Calculated properties

We ran PBEsol on YTiC (space group P4/nmm) and found that its minimum optical phonon frequency ω_min at the Γ point (imaginary modes negative) is 123.2 cm^-1.
When hexagonal Hf2NSe (space group P63/mmc) is calculated with SCAN, the computed E_g is 0.00 eV.
When trigonal PbSn2Si (space group P3m1) (at the lattice parameters of Sn2GeSi) is calculated with r2SCAN (remark: without LO-TO splitting), the ω_max(Γ) is 478 cm^-1.
We ran HSE06 on cubic GaCoGe (space group F-43m) and found that its bulk modulus K is 143 GPa.
We ran PBEsol on orthorhombic ordered Cd0.5Mg0.5Se0.5Te0.5 (space group I212121) and found that its minimum optical phonon frequency ω_min at the Γ point (imaginary modes negative) is 43.71 cm^-1.
We ran r2SCAN on CsRbAgSb (space group P21/m) and found that its formation energy from the elements is -0.50 eV atom⁻¹.
When tetragonal Ag2MgGeSe4 (space group I-4) is calculated with PBEsol, the conduction-band effective mass is 0.07 m_e.
We ran r2SCAN on tetragonal InAlGa4Ni6 (space group I4/mmm) and found that its volume is 12.5 Å³/atom.
We ran r2SCAN on Cd6S5Se (space group P31m) and found that its conduction-band effective mass is 0.15 m_e.
When TiNiSi4 (space group R-3m) (+1.5% uniaxial strain along [11-20]) is calculated with r2SCAN, the computed E_g is 0.00 eV.
When BaPdAgIn (space group R3m) is calculated with r2SCAN, the phonon contribution to the basal-plane electrical resistivity at 300 K is 15.18 μΩ-cm, the phonon-limited resistivity along the c axis at 300 K is 89.63 μΩ-cm, the λ_e-ph is 0.423 and the electron mean free path (EMFP) at 300 K is 7.488 nm.
When MoSiC2 (space group R3m) is calculated with PBEsol, the elastic modulus C13 is 121.5 GPa, the elastic modulus C33 is 435.8 GPa, the elastic modulus C44 is 74.11 GPa, the VRH Poisson's ratio is 0.307, the speed of sound (longitudinal, polycrystalline) is 8.152 km/s and the v_t (polycrystal) is 4.304 km/s.
When tetragonal ordered Hf0.5Ti0.5SiS4 (space group I-4m2) is calculated with PBEsol (remark: doubtful: the cell and its end members may not have kept one structure), the ΔE_mix vs. I41/amd HfSiS4 and I41/amd TiSiS4 is 6.847 meV per atom.
When SnSi6C (space group P-42m) (+1.2% biaxial strain in the (001) plane) is calculated with MS2, the volume is 18.8 Å³/atom.
When LaCu2Al3 (space group P6/mmm) is calculated with MACE-MPA-0 (machine-learned potential), the minimum optical phonon frequency ω_min at the Γ point (imaginary modes negative) is 105.0 cm^-1.
We ran HSE06 on tetragonal Zn2CdSTe2 (space group I-4m2) (-1.5% strain applied along the [001] axis) and found that its minimum optical phonon frequency ω_min at the Γ point (imaginary modes negative) is 41.39 cm^-1.
As measured, HfB (Pnma) has a density of 12.19 g/cm³ (orthorhombic) and a = 6.521, b = 3.221 Å (X-ray diffraction, on the paper's own axes). We ran r2SCAN on FeB-type HfB (space group Pnma) and found that its calculated density is 12.21 g/cc, its average nearest-neighbor distance is 2.197 Å, its unit-cell edge length a is 6.516 Å, its lattice parameter b is 3.214 Å, its cell parameter along the c axis is 4.916 Å and its average of the 7 shortest interatomic distances from the Hf site is 2.548 Å.
We ran PBEsol on Al2SSeTe (space group Cm) and found that its computed E_g is 1.16 eV.
We ran r2SCAN on trigonal Nb2C (diniobium carbide) (space group P-3m1) (remark: without LO-TO splitting) and found that its ω_max(Γ) is 614 cm^-1.
Experimentally, MoSe2 (R3m) has an optical gap of 1.54 eV (nanostructure, 1 layer, photoluminescence). We ran B1WC on 3R-MoSe2 (space group R3m) (+0.75% uniaxial strain along [11-20]) and found that its computed E_g is 1.56 eV.
When monoclinic Tl3SeCl (space group C2/m) (at the lattice parameters of Tl3SCl) is calculated with r²SCAN+rVV10, the minimum optical phonon frequency ω_min at the Γ point (imaginary modes negative) is 15.36 cm^-1.
When K2AcLaS4 (space group P2/m) is calculated with PBEsol, the minimum optical phonon frequency ω_min at the Γ point (imaginary modes negative) is 58.74 cm^-1, the average high-frequency dielectric constant is 4.719 and the static refractive index n(0) averaged over directions is 2.172.
When MgNbNi2 (space group P4/mmm) is calculated with PBEsol, the elastic modulus C44 is 95.28 GPa, the VRH Poisson's ratio is 0.305, the speed of sound (longitudinal, polycrystalline) is 5.452 km/s, the v_t (polycrystal) is 2.888 km/s and the Θ_D (elastic) is 401.6 K.
When tetragonal AuNa3I2 (space group I4/mmm) is calculated with HISS+SOC, the computed E_g is 2.88 eV.